## MoCrB8 (space group C2/m, monoclinic), under biaxial strain of +2% in the (010) plane
GGA-PBEsol results
lattice parameter a: 7.573 Å
b lattice parameter: 2.865 Å
unit cell dimension c: 7.548 Å
volumetric mass density: 4.807 g/cm3
average nearest-neighbour interatomic distance: 1.859 Å
smallest first-neighbour distance of molybdenum: 2.205 Å

## HfC (space group P63mc, hexagonal)
GGA-PBE results
lattice parameter a: 3.666 Å
unit cell dimension c: 10.81 Å
volumetric mass density: 10.06 g/cm3
average nearest-neighbour interatomic distance: 2.159 Å
d_min(Hf–any atom): 2.137 Å
experimental value: HfC (Fm-3m): density = 12.7 g/cm³ (ceramic, 298 K)

## monoclinic HfO2 (space group P21/c, monoclinic), under biaxial strain of -1.5% in the (100) plane
GGA-PBE results
lattice parameter a: 5.225 Å
b lattice parameter: 5.139 Å
unit cell dimension c: 5.263 Å
volumetric mass density: 10.04 g/cm3
average nearest-neighbour interatomic distance: 2.084 Å
maximum distance from Hf to its first-shell neighbors: 2.244 Å
experimental value: HfO2 (P21/c): a = 5.117, b = 5.175, c = 5.291 Å (on the paper's own axes); unstrained HfO2 (monoclinic, P21/c): density = 10.3 g/cm³ (powder)

## ordered W0.5Mo0.5S1.5Se0.5 (space group P3m1, trigonal)
PBE+D3(BJ) results
lattice parameter a: 3.181 Å
unit cell dimension c: 12.27 Å
volumetric mass density: 7.025 g/cm3
average nearest-neighbour interatomic distance: 2.425 Å
smallest first-neighbour distance of molybdenum: 2.397 Å
maximum distance from Mo to its first-shell neighbors: 2.518 Å

## chalcopyrite ZnSiAs2 (space group I-42d, tetragonal)
GGA-PBE results
lattice parameter a: 5.675 Å
unit cell dimension c: 11.06 Å
volumetric mass density: 4.538 g/cm3
average nearest-neighbour interatomic distance: 2.416 Å
experimental value: a = 5.59 Å (chalcopyrite), density = 4.7 g/cm³ (chalcopyrite)

## InNiFeLa2 (space group Pbam, orthorhombic)
GGA-PBE results
lattice parameter a: 7.574 Å
b lattice parameter: 15.20 Å
unit cell dimension c: 4.077 Å

## ordered PdGe0.4Si0.6 (space group C2/m, monoclinic), at p = 6 GPa
GGA-PBEsol results
lattice parameter a: 12.76 Å
b lattice parameter: 3.836 Å
unit cell dimension c: 6.638 Å
volumetric mass density: 8.530 g/cm3
average nearest-neighbour interatomic distance: 2.410 Å
smallest first-neighbour distance of palladium: 2.342 Å

## Ni6GdAs4 (space group P-6m2, hexagonal)
PBE+U results
lattice parameter a: 6.865 Å
unit cell dimension c: 3.791 Å

## AgCu2NiF7 (space group P-1)
PBE+U results
lattice parameter a: 7.044 Å
b lattice parameter: 7.295 Å
unit cell dimension c: 7.306 Å

## HfMgCaGe2 (space group Cmmm, orthorhombic), under biaxial strain of -2% in the (001) plane
GGA-PBEsol results
lattice parameter a: 9.590 Å
b lattice parameter: 10.08 Å
unit cell dimension c: 4.092 Å
volumetric mass density: 6.516 g/cm3
average nearest-neighbour interatomic distance: 2.679 Å
smallest first-neighbour distance of calcium: 2.895 Å

## GeSi3C3Sn (space group R3m, rhombohedral)
GGA-PBEsol results
lattice parameter a: 3.335 Å
unit cell dimension c: 34.52 Å
volumetric mass density: 4.668 g/cm3
average nearest-neighbour interatomic distance: 1.981 Å
smallest first-neighbour distance of tin: 2.101 Å
maximum distance from Sn to its first-shell neighbors: 2.228 Å

## InNi4Mn2Sb (space group R-3m, rhombohedral), under biaxial strain of +1% in the (0001) plane
GGA-PBE results
lattice parameter a: 4.332 Å
unit cell dimension c: 20.86 Å
volumetric mass density: 8.541 g/cm3
average nearest-neighbour interatomic distance: 2.592 Å
smallest first-neighbour distance of manganese: 2.590 Å
maximum distance from Mn to its first-shell neighbors: 3.082 Å

## D022 TaAl3 (space group I4/mmm), at 8 GPa
GGA-PBEsol results
lattice parameter a: 3.762 Å
unit cell dimension c: 8.346 Å
volumetric mass density: 7.362 g/cm3
average nearest-neighbour interatomic distance: 2.660 Å
smallest first-neighbour distance of tantalum: 2.660 Å
maximum distance from Ta to its first-shell neighbors: 2.809 Å
experimental value: TaAl3 (DO22, I4/mmm) at ambient pressure: a = 3.84, c = 8.56 Å; TaAl3 (I4/mmm) at ambient pressure: density = 6.9 g/cm³

## Al5PtW2 (space group P4/mmm, tetragonal)
GGA-PBEsol results
lattice parameter a: 3.833 Å
unit cell dimension c: 8.148 Å
volumetric mass density: 9.676 g/cm3
average nearest-neighbour interatomic distance: 2.711 Å

## NbTi3N4 (space group I4/mmm, tetragonal), under biaxial strain of -0.5% in the (110) plane
GGA-PBE results
lattice parameter a: 4.294 Å
unit cell dimension c: 8.545 Å
volumetric mass density: 6.167 g/cm3
average nearest-neighbour interatomic distance: 2.122 Å
smallest first-neighbour distance of titanium: 2.095 Å
maximum distance from Ti to its first-shell neighbors: 2.147 Å

## AlGa5P6 (space group P3m1, trigonal), under biaxial strain of -0.5% in the (0001) plane
GGA-PBE results
lattice parameter a: 3.863 Å
unit cell dimension c: 19.22 Å
volumetric mass density: 3.752 g/cm3
average nearest-neighbour interatomic distance: 2.374 Å
smallest first-neighbour distance of gallium: 2.374 Å
maximum distance from Ga to its first-shell neighbors: 2.392 Å

## Ba2ZrSnO6 (space group P4/mmm), +1.2% biaxial strain in the (110) plane
GGA-PBEsol results
lattice parameter a: 5.873 Å
unit cell dimension c: 4.223 Å
volumetric mass density: 6.621 g/cm3
average nearest-neighbour interatomic distance: 2.248 Å
smallest first-neighbour distance of zirconium: 2.067 Å
maximum distance from Zr to its first-shell neighbors: 2.111 Å

## InAlN2 (space group Cm), +1.2% uniaxial strain along [010]
r2SCAN meta-GGA results
lattice parameter a: 12.15 Å
b lattice parameter: 3.346 Å
unit cell dimension c: 7.894 Å
volumetric mass density: 5.460 g/cm3
average nearest-neighbour interatomic distance: 1.957 Å
smallest first-neighbour distance of aluminum: 1.874 Å

## ordered In0.5Ga0.5 (space group C2/m, monoclinic)
GGA-PBEsol results
remark: doubtful: the k-mesh, or the interpolation on it, may be too coarse
lattice parameter a: 5.852 Å
b lattice parameter: 3.430 Å
unit cell dimension c: 4.802 Å
average nearest-neighbour interatomic distance: 2.950 Å
angle β between the conventional lattice vectors a and c: 112.9 degrees
d_min(Ga–any atom): 2.950 Å

## Ti2PbSrO6 (space group P4/mmm, tetragonal), under biaxial strain of -1% in the (001) plane
r2SCAN meta-GGA results
lattice parameter a: 3.886 Å
unit cell dimension c: 7.915 Å
volumetric mass density: 6.759 g/cm3
average nearest-neighbour interatomic distance: 2.111 Å
smallest first-neighbour distance of lead: 2.748 Å
maximum distance from Pb to its first-shell neighbors: 2.801 Å

## Ti3MoSi3Ge (space group Pmm2)
GGA-PBEsol results
lattice parameter a: 3.499 Å
b lattice parameter: 4.422 Å
unit cell dimension c: 7.511 Å
volumetric mass density: 5.664 g/cm3
average nearest-neighbour interatomic distance: 2.552 Å
smallest first-neighbour distance of germanium: 2.603 Å

## cubic AlLaO3 (space group Pm-3m, cubic)
GGA-PBE results
lattice parameter a: 3.811 Å
volumetric mass density: 6.418 g/cm3
average nearest-neighbour interatomic distance: 2.063 Å
smallest first-neighbour distance of aluminum: 1.905 Å
maximum distance from Al to its first-shell neighbors: 1.905 Å
experimental value: a = 3.778 Å (perovskite); AlLaO3 (rhombohedral perovskite, R-3c): density = 6.51 g/cm³

## Si2CGe (space group P-6m2, hexagonal)
rVV10 results
lattice parameter a: 3.647 Å
unit cell dimension c: 7.704 Å
volumetric mass density: 2.635 g/cm3
average nearest-neighbour interatomic distance: 2.106 Å
smallest first-neighbour distance of germanium: 2.106 Å
maximum distance from Ge to its first-shell neighbors: 2.106 Å

## Cs2Sn2Cl3Br3 (space group P4mm)
GGA-PBEsol results
lattice parameter a: 5.653 Å
unit cell dimension c: 11.36 Å
volumetric mass density: 3.883 g/cm3
average nearest-neighbour interatomic distance: 2.997 Å
smallest first-neighbour distance of chlorine: 2.717 Å
maximum distance from Cl to its first-shell neighbors: 2.828 Å

## MgMnTe2 (space group P-4m2), +1.2% uniaxial strain along [001]
GGA-PBE results
lattice parameter a: 4.497 Å
unit cell dimension c: 6.471 Å
volumetric mass density: 4.243 g/cm3
average nearest-neighbour interatomic distance: 2.749 Å
smallest first-neighbour distance of tellurium: 2.727 Å
maximum distance from Te to its first-shell neighbors: 2.814 Å

## PbSi2 (space group C2/m, monoclinic), under biaxial strain of +1.6% in the (001) plane
GGA-PBE results
lattice parameter a: 14.09 Å
b lattice parameter: 4.259 Å
unit cell dimension c: 5.988 Å
volumetric mass density: 5.387 g/cm3
average nearest-neighbour interatomic distance: 2.484 Å
smallest first-neighbour distance of lead: 2.695 Å

## BaSr2Sn3O9 (space group P4/mmm), -3% biaxial strain in the (001) plane
GGA-PBEsol results
lattice parameter a: 3.962 Å
unit cell dimension c: 12.47 Å
volumetric mass density: 6.892 g/cm3
average nearest-neighbour interatomic distance: 2.165 Å
smallest first-neighbour distance of tin: 1.981 Å
maximum distance from Sn to its first-shell neighbors: 2.112 Å

## Ti3Nb5N8 (space group P2/m, monoclinic), uniaxial strain ∥ [010]: -2%
GGA-PBEsol results
lattice parameter a: 5.325 Å
b lattice parameter: 2.986 Å
unit cell dimension c: 10.23 Å
volumetric mass density: 7.489 g/cm3
average nearest-neighbour interatomic distance: 2.128 Å
smallest first-neighbour distance of niobium: 2.168 Å

## Mn2SmBSi (space group Cmcm, orthorhombic)
GGA-PBE results
lattice parameter a: 3.967 Å
b lattice parameter: 10.59 Å
unit cell dimension c: 6.973 Å

## Hf2ScKO6 (space group Amm2, orthorhombic), at p = 5 GPa
GGA-PBE results
lattice parameter a: 8.139 Å
b lattice parameter: 5.647 Å
unit cell dimension c: 5.885 Å
volumetric mass density: 6.594 g/cm3
average nearest-neighbour interatomic distance: 2.084 Å
smallest first-neighbour distance of potassium: 2.824 Å

## tetragonal PbTiO3 (space group P4mm), -1.5% uniaxial strain along [001]
GGA-PBEsol results
lattice parameter a: 3.874 Å
volumetric mass density: 7.995 g/cm3
average nearest-neighbour interatomic distance: 1.995 Å
maximum distance from O to its first-shell neighbors: 1.968 Å
average lateral strain: 0.318 %
experimental value: unstrained PbTiO3 (P4mm): density = 7.94 g/cm³; unstrained PbTiO3 (tetragonal perovskite type, P4mm): a = 3.896, c = 4.136 Å

## Mo2S3Te (space group P-6m2), -2% biaxial strain in the (0001) plane
PBE+D3(BJ) results
lattice parameter a: 3.163 Å
unit cell dimension c: 25.19 Å
volumetric mass density: 6.327 g/cm3
average nearest-neighbour interatomic distance: 2.474 Å
smallest first-neighbour distance of sulfur: 2.402 Å
maximum distance from S to its first-shell neighbors: 2.404 Å